Computed values

Mn₅Co₈Ge₃ (Pm3̄m, no. 221) by r²SCAN → E_form -0.23 eV atom⁻¹
FeGaO₂F₂ (I4₁md, no. 109) by a study of an altermagnet's splitting in HSE06 (with r2SCAN+U's k-mesh correction) → average altermagnetic spin splitting (HSE06) 0.117 eV
Li4CdO3 (R-3m) by AFQMC on cohesion (against r2SCAN) → AFQMC correction to the cohesive energy -0.02 eV atom⁻¹
SrCu₂GeSe₄ (Ama2, no. 40) by r²SCAN (remark: the crystal is unstable) → exothermicity of the O₂ uptake reaction 6.02 eV per molecule
KFe(SO₄)₂ (C2/m, no. 12) by r2SCAN+U → V/N 13.8 Å^3/atom; vs lab value: volume 13.74 Å³/atom (diffraction)
Ag₃BiS₂Cl₂ (R3̄m, no. 166) by HSE → calculated band gap 1.36 eV
Rb₂CdF₄ (I4/mmm, no. 139) by r2SCAN+rVV10 → crystal density 4.50 g/cm³, E_compound − E_competing phases 1 meV atom⁻¹, atomisation energy per atom 3.73 eV atom⁻¹
LuHfNbO6 (P-1) by HSE06 with spin-orbit coupling → calculated band gap 4.93 eV
Ta₃CP (Cmcm, no. 63) by r²SCAN → magnetization M 0.00 Bohr magnetons per atom
Mn₅O₆(P₂O₇) (P1̄, no. 2) by r²SCAN → V/N 14.3 Å^3/atom
Bi₂MnTe₄ (R3̄m, no. 166) by r2SCAN+rVV10 → calculated direct gap Eg^dir 1.04 eV; vs lab value: band gap 0.17 eV (single crystal, 30 K, infrared interband onset)
Cd₂AuScTe₄ (R3̄m, no. 166) by r²SCAN → magnetization M 0.00 Bohr magnetons per atom